Computed values

Task: estimate the PBE+U result for Cr3SbO7 in R3m.
Answer: largest atomic spin magnetic moment 2.970 μ_B

Q: What does PET-MAD-S 1.6 (machine-learned potential) give for Cd7S2Se5 in Immm (Immm order with 48% unlike pairs)?
A: The ΔE_f is -0.68 eV atom⁻¹.

Q: What does DFT-PBE give for SnTi2HfO6 in P4/mmm (at 6 GPa)?
A: The density of states within about 0.2 eV of the Fermi energy is 0.233 states/eV per atom.

Q: What does DFT-PBE give for W2CoB2 in Immm (-0.5% uniaxial strain along [100])?
A: The density of states within about 0.2 eV of the Fermi energy is 0.476 states/eV per atom.

Q: What does RPBE give for RuIrNiSi6 in Imm2?
A: The calculated energy band gap is 0.00 eV.

Task: estimate the DFT-PBE result for a 2D sheet of ZrMoSe4 (+0.5% uniaxial strain in its plane, at right angles to a shortest lattice vector) (remark: doubtful: the cell may not be fully relaxed).
Answer: WF 5.61 eV

Q: What does DFT (r2SCAN) give for B2 FeRh in Pm-3m?
A: The mean atomic volume is 13.4 Å³/atom.
Experimentally, it has a volume of 13.41 Å³/atom (diffraction).

Q: What does r²SCAN+rVV10 give for Ni2GeO4F2 in Pnma?
A: The largest atomic spin magnetic moment is 0.891 μ_B.

Q: What does DFT-PBEsol give for RuNiSi4 in R-3m (at 3 GPa)?
A: The (V − V_0)/V_0 is -1.744 %.

Q: What does DFT-PBE give for Mg2CdZnO4 in P4/mmm?
A: The mean atomic volume is 11.1 Å³/atom.

Task: estimate the GFN1-xTB (tight binding) result for Ga5AlN6 in Cm (-2.4% biaxial strain in the (001) plane).
Answer: E_strain 8.337 meV/atom and mean in-plane stress (negative in compression) -4.440 GPa

Task: estimate the PBE+D3(BJ) result for Hf2ZrTiS8 in P2/m (-1% biaxial strain in the (001) plane).
Answer: longest S bond length in the first coordination shell 2.537 Å and lattice strain Δd/d_0 of the (001) planes 0.365 %